Computed values

TlI3 (Pnma), (001) surface, 4.8 Å film by HSE06 -> VBM depth below vacuum 6.7 eV
CuK2P (Cmcm), neutral Cu vacancy (VCu), 32-atom cell, μ_i = μ_i(pure element) by r²SCAN+D3(BJ) -> formation enthalpy 1.4 eV
ε-titanium monoxide, Ca substitutional on Ti (CaTi) (6-fold site), 1 of 18 replaced by r2SCAN -> DOS within ~0.4 eV of E_F 0.183 states/eV per atom
Cu2Co8NbTi (Cm), Pd substitutional on Cu (PdCu) (next to 12 Co, 3 Cu and 1 Nb), 1 of 6 replaced by PBEsol -> energy of substitution -0.7 eV
In3GaAs4 (P3m1) by HSE06 -> computed widest band gap in the vicinity of the Fermi level 0.324 eV, computed energy gap between occupied and unoccupied states 0.324 eV [experimental value: In0.75Ga0.25As (alloy, F-43m): band gap = 0.57 eV (12 K, band-to-band photoluminescence peak)]
(101)-oriented ordered Ta2Ge0.5Si0.5 surface (P4/mcc), film 7.9 angstroms in thickness by BEEF-vdW (remark: doubtful: it includes the strain energy of another functional's geometry) -> surface energy 2.5 J m⁻²
ordered V3W0.5Mo0.5 (Amm2) by PBEsol -> DOS within ~0.4 eV of E_F 1.258 states/eV per atom
Pt5Sn2 (P4/mmm), Au substituting for Pt (12-fold site), 1 in 20 by GAM -> DOS within ~0.4 eV of E_F 0.282 states/eV per atom
AlAu2Ca2 (C2/c) by r²SCAN-L -> DOS within ~0.2 eV of E_F 0.556 states/eV per atom
A15 AuTa3, Fe substitutional on Au (FeAu), 1 of 8 replaced by PBEsol -> DOS within ~0.4 eV of E_F 1.059 states/eV per atom
(110)-oriented Al2InNi3 surface (P4/mmm), film 8.3 angstroms in thickness by PBEsol -> surface energy 1.5 J m⁻²
TiSi4TaC6 (P3m1), Ge substitutional on Si (GeSi) (site 1 of 4), 1 of 16 replaced by r2SCAN -> DOS within ~0.4 eV of E_F 0.167 states/eV per atom
Al4Cr3 (I4/mmm), neutral Al vacancy (VAl) (next to 8 Al and 6 Cr), supercell of 35 atoms by PBEsol+SOC (remark: doubtful) -> magnitude of the largest atomic orbital magnetic moment 0.006 Bohr magnetons
Zn3CdS3Se (Amm2), Te substitutional on S (TeS) (next to 4 Zn), 1 of 12 replaced by r²SCANh -> computed widest band gap in the vicinity of the Fermi level 2.297 eV, computed energy gap between occupied and unoccupied states 2.297 eV
Rb2AuBi (Cmcm), K incorporated on the Rb sublattice, 1 in every 16 substituted by HSE06 -> computed widest band gap in the vicinity of the Fermi level 1.284 eV, computed energy gap between occupied and unoccupied states 1.284 eV
Hf3ScTe8 (C2/m), neutral Sc self-interstitial (Sc_i), supercell of 24 atoms by HSE06+D3(BJ) -> DOS within ~0.4 eV of E_F 0.189 states/eV per atom
strontium arsenide (P-3m1), Ge substitutional on As (GeAs), 1 of 12 replaced by LDA (remark: doubtful) -> total spin moment per cell 0.209 Bohr magnetons, maximum local spin moment 0.108 Bohr magnetons
YLaP2 (R-3m), Se substitutional on P (SeP), x_Se = 12.5% by PBEsol+SOC -> DOS within ~0.4 eV of E_F 0.172 states/eV per atom
RhTaO4 (P2/c), Ir substituting for Rh, 1 in 4 by r2SCAN -> energy of substitution 0.8 eV
NbMo3Se4Te4 (P3m1), V substituting for Mo (next to 6 Se), 1 in 9 by MS0 (remark: doubtful: it includes the strain energy of another functional's geometry) -> energy of substitution 0.0 eV
Ge7S2Te5 (Cm), Se substitutional on Te (SeTe) (site 3 of 5), 1 of 15 replaced by r²SCAN+rVV10 -> computed widest band gap in the vicinity of the Fermi level 0.637 eV, computed energy gap between occupied and unoccupied states 0.637 eV
CuAsO2 (P-1), 2D sheet, 2-layer-thick film by r²SCAN+D3(BJ) -> harmonic mean of the directional hole effective masses 1.368 m₀
ScAg2Zn (P4mm), (110) surface, 9.4 Å film by r2SCAN -> work function 3.9 eV
CsRb4I5 (Immm), (001) surface, 13.0 Å film by HSE06 -> surface energy 0.2 J m⁻²